Calculated properties

Crystal, Symmetry, Case, observed, Theory, Remark, Result
Li₂Hg₂PSb, No. 160, "-1.5% uniaxial strain along [1-100], other dimensions held", -, HISS+SOC, -, "energy relative to the unstrained cell 1.372 meV/atom; uniaxial stress, positive in tension -1.413 GPa"
Mg₄Pt₃AuGa₂, No. 5, -, -, r²SCAN, -, shortest distance from Mg to its first shell of neighbours 2.749 Å; longest distance from Mg to its first shell of neighbours 3.262 Å
1T-platinum ditelluride, -, -, volume 24.43 Å³/atom (diffraction), PET-OMAD-S (machine-learned potential), -, volume 24 Å³/atom
BeBiO₃, No. 146, -, -, r²SCAN, without LO-TO splitting, highest zone-center phonon frequency 821 cm-1
VRh, No. 65, +1.6% uniaxial strain along [001], unstrained VRh (P4/mmm): volume 13.58 Å³/atom (diffraction), GGA-PBEsol, -, volume 13 Å³/atom
BaLaRu2Ge2, P4mm, -, -, PET-OMAD-S (machine-learned potential), -, formation energy -0.6 eV/atom
BaAgP, No. 194, -, -, GGA-PBEsol, without LO-TO splitting, highest zone-center phonon frequency 233 cm-1
NaYRuH₆, No. 216, -, -, HSE, -, volume 9 Å³/atom
Ge₄P₅N₃, No. 146, -, -, GGA-PBEsol, -, formation energy 0.2 eV/atom
CsKPH, No. 156, -, -, GGA-PBEsol, -, mean electron effective mass 0.33 m_e
Rb₂HOBr, No. 11, +1% uniaxial strain along [001], -, PBEsol+D3(BJ), -, computed band gap 3.4 eV
Ca₂HgF₆, No. 71, -, -, GGA-PBEsol, -, elastic Debye temperature 343.4 K
HfTaO₄, No. 109, on the lattice of HfVO4, -, HSE, "doubtful: the run may have ended in a false, metastable or unconverged electronic or spin state", computed band gap 0.0 eV
SbSO, No. 139, +1% uniaxial strain along [110], -, HISS, doubtful, computed smallest direct gap 1.660 eV
LuAuTe2, R-3m, on the lattice of ScAuTe2, -, r²SCAN, -, computed smallest direct gap 1.243 eV
CdZnSi₂P₄, No. 82, -, -, HSE, -, volume 20 Å³/atom